Task: estimate the SCAN result for C₁₀H₁₀O₄S₂ (P-1) (under 6 GPa pressure).
Answer: calculated lowest direct bandgap 3.188 eV

Q: What does DFT-r2SCAN give for CdAu₂SiS₄ (I-42m)?
A: The cell volume per atom is 22 A^3/atom.

Q: What does MS2 give for AlCdCuSe₃ (Cm)?
A: The formation energy per atom is -0.6 eV atom⁻¹.

In experiments on unstrained Nb2Se3 (P21/m), the volume is 20.02 Å³/atom (diffraction).
Task: estimate the DFT-HSE06 result for Nb₂Se₃ (P2₁/m) ((100) plane strained biaxially by +1.2%).
Answer: cell volume per atom 20 A^3/atom